Simulation summary

r2SCAN predicts that tetragonal MnCo2Al3 (P4/mmm) (remark: doubtful) has an electronic density of states near the Fermi level (within about 0.2 eV) of 0.392 states/eV per atom, a spin polarisation of the electronic states near the Fermi level of -27.47 %, an isotropic shear modulus μ (Hill approximation) of 102.5 GPa, a Hill Young's modulus E_H of 241.4 GPa, a C11 of 204.9 GPa and a C12 of 82.07 GPa.

RPA@r2SCAN gives rhombohedral Li4NF (R-3m) a ΔH_f of -1.25 eV atom⁻¹.

PBEsol predicts that orthorhombic Ti4CN3 (Pmmm) (remark: without LO-TO splitting) has an ω_max(Γ) of 660 1/cm.

r2SCAN gives trigonal ordered Mg0.125Hg0.25Zn0.625S (P3m1) a theoretical smallest direct gap of 1.088 eV.

PBEsol predicts that tetragonal MoCuNi2 (I-4m2) has an electronic density of states near the Fermi level (within about 0.2 eV) of 1.030 states/eV per atom, an average electron speed at the Fermi level of 2.170 10⁵ m/s, an isotropic shear modulus μ (Hill approximation) of 66.07 GPa, a Hill Young's modulus E_H of 181.4 GPa, a C11 of 297.9 GPa and a C12 of 206.4 GPa.

r2SCAN predicts that rhombohedral MgBe2Zn2Se5 (R3m) (lattice parameters set to MgBe2Zn2S5 values) has an avg. NN distance r_NN of 2.231 angstrom and a mean first-shell distance at the Se site of 2.261 angstrom.

WC predicts that BaSrBiAsO6 (R3) (remark: doubtful: it includes the strain energy of another functional's geometry) has a ΔH_f of -1.98 eV atom⁻¹.

r2SCAN+rVV10 gives orthorhombic CaGa2S2Se2 (Cccm) a m_h* (harmonic average over directions) of 0.670 mₑ.

r2SCAN+D3(BJ) predicts that orthorhombic CClN (Pmmn) has a cell volume per atom of 19.6 Å³ per atom. In the lab, it shows a volume of 21.63 Å³/atom (diffraction).

vdW-DF2 gives CdZnHg2STe3 (Amm2) a lowest q = 0 optical phonon frequency ν_opt (minus sign if imaginary) of 10.67 1/cm.

r2SCAN predicts that tetragonal ordered AlP0.4As0.2Sb0.4 (I-4m2) (remark: without LO-TO splitting) has an ω_max(Γ) of 425 1/cm.

MACE-MPA-0 (machine-learned potential) gives RuNi2Ge4 (R-3m) a ΔH_f of -0.17 eV atom⁻¹.

optB86b-vdW predicts that hexagonal CuF3 (P6322) (biaxially strained by -2% in the (10-10) plane) has a theoretical E_g of 0.00 eV.

r2SCAN+rVV10 predicts that rhombohedral Zn2Si (R-3m) has a cell volume per atom of 16.0 Å³ per atom.

SevenNet-l3i5 (machine-learned potential) predicts that Hf2NbAlC4 (Pmmm) has a cell volume per atom of 11.7 Å³ per atom.

rMS-RPBEl gives cubic PtSi2 (Fm-3m) an electronic density of states near the Fermi level (within about 0.4 eV) of 0.293 states/eV per atom.

HSE06 gives HgF2 (Pnma) a lowest q = 0 optical phonon frequency ν_opt (minus sign if imaginary) of 32.70 1/cm.

r2SCAN gives rhombohedral Ti2GeC (R3m) a ΔH_f of -0.89 eV atom⁻¹.

GAM predicts that hexagonal NbIrZn (P-6m2) has a ΔH_f of -0.22 eV atom⁻¹.

SevenNet-l3i5 (machine-learned potential) gives rhombohedral Mn3Ge4S3Se4 (R3m) (remark: not the ground state; without LO-TO splitting) an ω_max(Γ) of 248 1/cm.

r2SCAN predicts that tetragonal ordered Sc0.5Al0.5N (P4/mmm) (biaxially strained by +3.6% in the (001) plane) has an ε_⊥ (normal to the (001) plane) of -2.232 %.

LDA gives trigonal Ga4NP3 (P3m1) a cell volume per atom of 17.8 Å³ per atom.

PET-OMAD-S (machine-learned potential) predicts that orthorhombic ZrMoN (Pmn21) has an isotropic shear modulus μ (Hill approximation) of 119.9 GPa, a Hill Young's modulus E_H of 303.2 GPa, a Voigt-Reuss-Hill Poisson ratio ν_VRH of 0.265, a longitudinal wave velocity of the polycrystalline aggregate of 6.729 km/s, an isotropic aggregate V_S of 3.805 km/s and an elastic-constant Debye temperature T_D of 529.8 K.

HSE06 gives tetragonal ZnGa2SiP4 (I-42m) a ΔH_f of -0.45 eV atom⁻¹.